{"compound": "Sr2SnO4", "space_group": "I4/mmm", "system": "pressurized to 15 GPa", "expt.": "Sr2SnO4 (Cmce) at ambient pressure: optical gap 4.6 eV (roughly, at an unstated temperature, by optical absorption)", "method": "PBEsol", "calculated band gap [eV]": 3.7}